DFT results

crystal	symmetry	system	theory	result	experiment
CdZnSSe	R3m	-	DFT (PBEsol)	computed widest gap near the Fermi level 1.050 eV; computed gap between filled and empty levels 1.050 eV	Cd0.5Zn0.5S0.5Se0.5 (wurtzite, P63mc): band gap 2.43 eV (film, 300 K, optical transmission)
KF	Fm-3m	(110) surface, 3.8 Å film	DFT (PBEsol)	ionization energy 5.86 eV	KF (Fm-3m): ionisation energy 10.44 eV (photoelectric threshold)